According to N12, Pb3Sn3S4Se2 (space group P3m1) (+2% uniaxial strain along [0001]) (remark: doubtful: the differences between the cells may be largely numerical noise or rounding; without LO-TO splitting) has a highest zone-center phonon of 232 cm-1. At the LAK level, HgPb2Sn2Te5 (space group Imm2) shows a density of states within about 0.2 eV of the Fermi level of 0.255 states/eV per atom. According to HISS, HfV3CN3 (space group Amm2) (with the lattice vectors of HfNb3CN3) has a computed band gap of 0.0 eV. At the WC level, Ga3BP4 (space group Pmm2) (remark: doubtful: it includes the strain energy of another functional's geometry) shows a formation energy of -0.3 eV/atom. According to rVV10, WTe2O8 (space group P-3m1) has a formation energy of -1.2 eV/atom. According to r²SCAN, CaCu2Si (space group P63/mmc) has a lattice constant a of 4.069 Å, a lattice constant c of 9.896 Å, a density of 4.569 g/cm³ and a mean distance to the nearest neighbour of 2.519 Å. At the HSE06 level, InAl3P4 (space group Amm2) (under 3 GPa) shows a computed band gap of 2.0 eV. At the PBEsol level, K2Li4BiAs (space group Pmm2) shows a formation energy of -0.5 eV/atom. At the TM level, Ba3SrTa2O9 (space group P-3m1) (+1.2% isotropic strain within the (10-10) plane) shows a volume of 16 Å³/atom. Experimentally, unstrained Ba3SrTa2O9 (P63/mmc) has a volume of 16.34 Å³/atom (diffraction). At the MACE-MPA-0 (machine-learned potential) level, LaZr2CoIr (space group Cmcm) shows a lowest optical phonon at the zone centre (negative if imaginary) of 24.27 cm⁻¹. According to HISS, In3BN4 (space group P-43m) has a Poisson's ratio (Hill average) of 0.290, a longitudinal speed of sound in a polycrystal of 6.834 km/s, a transverse speed of sound in a polycrystal of 3.716 km/s and an elastic Debye temperature of 537.1 K. At the HISS level, CuRhAl2 (space group P4/mmm) shows a volume of 13 Å³/atom. At the PET-OMat-S (machine-learned potential) level, HfTa2W3 (space group P-3m1) shows a volume of 17 Å³/atom. At the r²SCAN level, Rb2TlI3 (space group Immm) (-0.75% isotropic strain within the (001) plane) (remark: without LO-TO splitting) shows a highest zone-center phonon of 92 cm-1. At the PBEsol level, PdNi3Si4 (space group Amm2) shows a density of states within about 0.2 eV of the Fermi level of 0.275 states/eV per atom. At the PBEsol level, In3Ga2Bi5 (space group R3m) (remark: without LO-TO splitting) shows a highest zone-center phonon of 174 cm-1. According to PBEsol, AgCuPS4 (space group I-4) (-4.5% isotropic strain within the (001) plane) has a lowest optical phonon at the zone centre (negative if imaginary) of 62.58 cm⁻¹. According to r²SCAN, Ni5Cu (space group P4/mmm) has a lowest optical phonon at the zone centre (negative if imaginary) of 108.8 cm⁻¹. According to MACE-MPA-0 (machine-learned potential), PdCu4 (space group I4/m) has a shear modulus (Hill average) of 48.59 GPa, a Young's modulus (Hill average) of 130.9 GPa, an elastic constant C11 of 194.7 GPa, an elastic constant C12 of 105.5 GPa, an elastic constant C13 of 127.1 GPa and an elastic constant C33 of 172.7 GPa. At the PBEsol level, CdAlB4 (space group Immm) (on the lattice of MgAlB4) shows a resistivity at 300 K of 4 μΩ cm. According to PBEsol, RbAg2Cl3 (space group Immm) has a bulk modulus of 28 GPa. According to HSE12, RuRh3Ga4 (space group P4/mmm) has a computed band gap of 0.0 eV. At the PBEsol level, ε-Fe2N-type tungsten hemicarbide shows a volume of 12 Å³/atom. At the HSE06 level, YTiNO2 (space group I212121) shows a formation energy of -2.9 eV/atom.